Q: What does DFT-LDA give for an ultrathin sheet of rhombohedral Ag2Cl6Re in R-3 (number of layers: 2)?
A: The VBM depth below vacuum is 6.27 eV.

Task: estimate the PBE+D3 result for a (001)-oriented surface of clinopyroxene magnesium metagermanate (10.2 Å slab).
Answer: VBM depth below vacuum 6.32 eV

Task: estimate the HSE06@PBE result for a (11-20)-oriented surface of hexagonal Br2Cs3H in P-6m2 (9.8 Å slab).
Answer: VBM depth below vacuum 4.52 eV

Task: estimate the DFT-LDA result for a (110)-oriented surface of rutile (titanium(IV) oxide) (6.4 Å slab).
Answer: VBM depth below vacuum 7.82 eV
In experiments on it, the ionisation energy is 8.2 eV ((110) face).

Q: What does r2SCAN+rVV10 give for an ultrathin sheet of trigonal SSeW in P-3m1 (number of layers: 4)?
A: The VBM depth below vacuum is 5.37 eV.

Q: What does vdW-DF2 give for an ultrathin sheet of BiSbTe3?
A: The VBM depth below vacuum is 5.33 eV.

Task: estimate the r2SCAN meta-GGA result for an ultrathin sheet of Bi2Sb2SeTe5 (remark: doubtful).
Answer: VBM depth below vacuum 5.30 eV

Task: estimate the DFT (PBEsol) result for an ultrathin sheet of Re2S3Se3W (remark: doubtful).
Answer: VBM depth below vacuum 4.51 eV

Task: estimate the HSEsol result for an ultrathin sheet of arsenic (remark: doubtful: the cell's symmetry or starting geometry may have kept it from a lower structure).
Answer: VBM depth below vacuum 4.43 eV

Q: What does DFT-LDA give for a sheet of SnPbSSe?
A: The VBM depth below vacuum is 4.49 eV.

Q: What does DFT (PBEsol) give for a (100)-oriented surface of polar orthorhombic zirconium(IV) oxide (10.5 Å slab)?
A: The VBM depth below vacuum is 7.34 eV.

Q: What does DFT (PBEsol) give for the (001) surface of rock-salt AgCl in Fm-3m (14.0 Å film)?
A: The VBM depth below vacuum is 5.26 eV.
Measurements on AgCl (Fm-3m) find an ionisation energy of 6 eV (photoemission threshold).

Task: estimate the PBE+D3(BJ) result for an ultrathin sheet of monoclinic O5S3W4 in Cm (1-layer slab) (remark: doubtful).
Answer: VBM depth below vacuum 5.26 eV

Q: What does DFT (PBE) give for a (10-10) film of AlAs (about 14 Å thick)?
A: The VBM depth below vacuum is 5.18 eV.

Q: What does r2SCAN meta-GGA give for an ultrathin sheet of berndtite (stannic sulfide) in P-3m1 (1-layer slab)?
A: The VBM depth below vacuum is 7.11 eV.
When SnS2 (P-3m1) is measured, the ionisation energy is 6.44 eV (single crystal, 300 K, slight surface contamination, possible band bending, XPS).

Q: What does DFT-LDA give for a slab cut parallel to the (110) plane of gallium(III) antimonide (approx. thickness 9 Å, P instead of the outermost Sb)?
A: The VBM depth below vacuum is 5.03 eV.